compound	space group	system	functional	remark	maximum zone-center phonon frequency (no LO-TO splitting) [cm-1]	observed
HfZrV2Ge2	I4mm	-	HISS	without LO-TO splitting	307	-
Cd2Ga2S5	P-3m1	-	HSE06+D3	without LO-TO splitting	460	-
dihafnium sulfide	P6_3/mmc	biaxially strained by -0.75% in the (0001) plane	DFT-HSE06	without LO-TO splitting	328	-
stannite CZTS	-	+2.25% [100] uniaxial strain, lateral dimensions fixed	PET-OMat-S (machine-learned potential)	without LO-TO splitting	316	unstrained Cu2ZnSnS4 (I-4): highest zone-centre phonon 352 cm⁻¹ (single crystal, polarised Raman scattering)
magnesium boron nitride	P4/mmm	-	DFT-r2SCAN	without LO-TO splitting	1777	-
rutile tin dioxide	P4_2/mnm	biaxially strained by +2% in the (100) plane	DFT-r2SCAN	without LO-TO splitting	747	unstrained SnO2 (P42/mnm): highest zone-centre phonon 781 cm⁻¹ (Raman)
Hf2Se3Te	Cm	at 4 gigapascals	r2SCAN+D3(BJ)	without LO-TO splitting	224	-
BaSrZnWO6	F-43m	-	DFT-PBEsol	without LO-TO splitting	834	-